Calculated properties

compound & space group & system & experiment & functional & remark & result \\
\hline
BBe$_2$LiO$_4$ & Pc, no. 7 & (230) facet & - & DFT-r2SCAN & may be polar & surface energy 1.38 J/m² \\
B6O7N5H11 & P-1 & - & - & the Bethe-Salpeter equation (on r²SCAN's bands) & - & binding energy of the lowest singlet exciton by the Bethe-Salpeter equation 1.681 eV; height of the lowest singlet exciton above the lowest triplet 284.1 meV; best-polarised oscillator strength of the first bright exciton 21.6 per nm³; total oscillator strength of the first bright exciton 7.20 per nm³; separation of the lowest singlet from the first that isn't dark 126 meV; height of the first bright exciton above the lowest singlet 126 meV \\
monoclinic barium iridium trioxide & C2/m, no. 12 & - & net moment = 0.006 μB/atom (a weak ferromagnet's, saturated only at 20 T, at 5 K) & DFT-r2SCAN & the magnetic order is undecided & magnetic moment 0.00 μB per atom \\
N$_2$WZn & P6$_3$mc, no. 186 & - & - & DFT-HSE06 & - & magnetic moment 0.00 μB per atom \\
C$_5$Mo$_2$V$_4$ & C2/m, no. 12 & spin-orbit: if heavy & - & linear response in r²SCAN & - & electron-phonon coupling λ in r2SCAN, with any correction for spin-orbit coupling 0.46 \\
B$_2$O$_6$RhY & R32, no. 155 & - & - & DFT-HSE06 & - & calculated band gap 3.60 eV \\
NdCr19O48 & R3 & temperature: 300 & - & Boltzmann equation in r²SCAN+U & - & mean width of the phonons, as a share of their frequency, in r2SCAN+U at 300 K 4.4 % \\
Ga3Rh5O12 & R3 & - & - & DFT-HSE06 & - & calculated band gap 3.10 eV \\
Cs3Bi & Fm-3m & - & - & r²SCAN+rVV10 & - & magnetic moment 0.00 μB per atom \\
Mg2Ir & I4/mmm & - & - & rev-vdW-DF2 & - & magnetic moment 0.00 μB per atom \\
BiSc3Se6 & R-3 & - & - & DFT-HSE06 & - & volume 27.0 Å³ per atom \\
InKS$_4$Sc$_2$ & P2/m, no. 10 & - & - & DFT-r2SCAN & - & density 3.38 g/cm³; energy above competing phases 33 meV/atom; cohesive energy 4.66 eV/atom \\
As$_2$GeMo$_2$Si & Cm, no. 8 & - & - & DFT-r2SCAN & - & calculated band gap 0.00 eV \\
Se$_4$SiV$_2$ & Pnma, no. 62 & - & - & DFT-HSE06 & - & calculated band gap 2.43 eV \\
AgInSnSe4 & I-4 & bands: hse06, direction: fastest, kelvin: 300, field: 100, length: 50, deformation: 0.65 & - & ensemble Monte Carlo (on r²SCAN's valleys corrected by HSE06, with an input set by hand) & with an input chosen by hand & maximum drift velocity of electrons 1.28 10⁷ cm/s; field at which electrons reach 90% of their maximum velocity 18 kV/cm; field at the electrons' peak velocity 23 kV/cm; fall of the electrons' velocity between the field of its maximum and twice that field 30 %; drift velocity of electrons at 100 kV/cm 0.61 10⁷ cm/s; mean energy of electrons at 100 kV/cm 0.586 eV \\
Br$_4$Cl$_6$Cs$_2$Mg$_3$Rb$_2$ & Cmce, no. 64 & - & - & DFT-HSE06 & - & calculated band gap 5.80 eV \\